First-principles data

With HSE06, we obtain for FeGaO3 (gallium ferrite) [P6_3/mmc] a magnetization M of 1.00 μ_B/atom. Experimentally, FeGaO3 (orthorhombic Pc2_1n, Pna21) has a saturation moment per atom of 0.09 μB (ceramic, 5 K, vibrating sample magnetometry).
With LDA, we obtain for MnPd [P4/mmm] (-0.75% uniaxial strain along [001]) a magnetization M of 0.00 μ_B/atom.
Calculations on Mo2WIn3O12 [C2/m] with r2SCAN yield a magnetization M of 0.06 μ_B/atom.
Calculations on Ti4MnCu3 [P4/mmm] with MS0 yield a magnetization M of 0.34 μ_B/atom.
Calculations on HfPdFeGa [F-43m] with HSE06 (remark: not the ground state) yield a magnetization M of 0.43 μ_B/atom.
Calculations on Ni7Zn [Fm-3m] with TM (remark: doubtful) yield a magnetization M of 0.43 μ_B/atom.
Calculations on Mn2Co3NiAu2N [Fmm2] (-1.5% biaxial strain in the (001) plane) with r2SCAN+rVV10 yield a magnetization M of 1.41 μ_B/atom.
With PBEsol, we obtain for MoRuIrO6 [P3m1] (-3.6% biaxial strain in the (0001) plane, other dimensions held) a magnetization M of 0.19 μ_B/atom.
With PBEsol, we obtain for Cd3MnTe4 [R3m] (spins ferromagnetic) a magnetization M of 0.62 μ_B/atom.
Calculations on MnPt2Co3 [C2/m] (+0.75% uniaxial strain along [010]) with HSE06 (remark: doubtful: the cell isn't fully relaxed) yield a magnetization M of 1.86 μ_B/atom.
Calculations on NiFe3O6 [Cmmm] (-3% uniaxial strain along [001]) with r2SCAN yield a magnetization M of 0.52 μ_B/atom.
Calculations on Cu2ZnVS4 [I-42m] with r2SCAN yield a magnetization M of 0.12 μ_B/atom.
Calculations on RhNi5Cu4 [P4/mmm] with PBEsol+SOC yield a magnetization M of 0.14 μ_B/atom.
Calculations on RuCuZn2 [Pm-3m] with rMS-RPBEl yield a magnetization M of 0.08 μ_B/atom.
Calculations on Ag4Co [Ibam] (-0.75% uniaxial strain along [100]) with PBEsol yield a magnetization M of 0.32 μ_B/atom.
With LDA, we obtain for FePdSb [P4/nmm] (spins 90° spiral) a magnetization M of 0.00 μ_B/atom.
Calculations on FeCo2Pt5 [Amm2] with PBEsol yield a magnetization M of 1.08 μ_B/atom.
With r2SCAN+rVV10, we obtain for TiMoIrO9 [P4mm] a magnetization M of 0.03 μ_B/atom.
Calculations on Cu2NiO2 [C2/c] (spins up-up-down-down) with HSE06 yield a magnetization M of 0.00 μ_B/atom.
With LDA, we obtain for CaMnAu2 [Fm-3m] a magnetization M of 1.05 μ_B/atom.
Calculations on V6ON5 [I4/mmm] (on the lattice of Nb6ON5) with PBEsol+SOC yield a magnetization M of 0.14 μ_B/atom.
Calculations on Ta2VO6 [P42/mnm] with EV93 (remark: not the ground state) yield a magnetization M of 0.33 μ_B/atom.
With r2SCAN+rVV10, we obtain for LiFeHfZrO6 [R3] a magnetization M of 0.50 μ_B/atom.
Calculations on Co3CuAl3 [R3m] (-1.5% uniaxial strain along [0001]) with r2SCAN yield a magnetization M of 0.60 μ_B/atom.
With HSE06, we obtain for Pb2FeTaO6 (lead iron tantalate) [P4/mmm] (-3.6% biaxial strain in the (110) plane, other dimensions held) (remark: not the ground state) a magnetization M of 0.50 μ_B/atom.
Calculations on NaLiCuF6 [P312] with r2SCAN yield a magnetization M of 0.11 μ_B/atom.
With TM, we obtain for 2H-cuprous chromite (+1.5% biaxial strain in the (0001) plane, other dimensions held) a magnetization M of 0.75 μ_B/atom.
Calculations on MnF3 (manganese trifluoride) [C2/c] (spins parallel) with WC yield a magnetization M of 1.00 μ_B/atom.
With LDA, we obtain for PbVF6 [R-3m] a magnetization M of 0.12 μ_B/atom.
With r2SCAN, we obtain for TiV3Mn4 [Fmmm] (remark: doubtful) a magnetization M of 0.09 μ_B/atom.
Calculations on MgNiC2O6 [R-3] with r2SCAN yield a magnetization M of 0.20 μ_B/atom.
Calculations on K2MnFCl4 [P4/mmm] with LDA yield a magnetization M of 0.50 μ_B/atom.